Calculations on ordered Ga₀.₇₅Al₀.₂₅As (P1) (Cm order with 42% unlike pairs) with r2SCANh yield a calculated band gap of 1.58 eV. As measured, Ga0.75Al0.25As (alloy, F-43m) has a band gap of 1.81 eV (film, 300 K, direct, reflectivity). Calculations on ordered Cd₀.₅Zn₀.₅S₀.₇₅Se₀.₂₅ (P3m1) with GW (G0W0 from PBEsol) yield a calculated band gap of 2.10 eV. With HSE06@PBE, we obtain for Na2HgI4 (I-4) (+1% biaxial strain in the (001) plane) a calculated band gap of 3.21 eV. With HSE06@PBE, we obtain for ordered W₀.₅Mo₀.₅Se₂ (P-6m2) (-3.6% biaxial strain in the (0001) plane) (remark: doubtful: the step to a band edge, which was taken from another method's bands, may not hold here) a calculated band gap of 1.33 eV. In the lab, W0.5Mo0.5Se2 (monolayer, P63/mmc) shows an optical gap of 1.65 eV (monolayer, 12 K, photoluminescence). Calculations on RbC₈ (rubidium graphite) (P6/mmm) with r2SCAN+D4 yield a calculated band gap of 0.00 eV. In experiments on RbC8 (phase not stated), the band gap is 0 eV (a metal, no gap). Calculations on ordered In₀.₇₅Ga₀.₂₅As (R3m) with DFT-LDA yield a calculated band gap of 0.00 eV. In the lab, In0.75Ga0.25As (alloy, F-43m) shows a band gap of 0.57 eV (13 K, photoluminescence). With LAK, we obtain for ordered SrHf₀.₅Zr₀.₅O₃ (I4/m) a calculated band gap of 4.52 eV. Calculations on TiVNbHfO₈ (Pmmm) with DFT (PBE) yield a calculated band gap of 0.00 eV.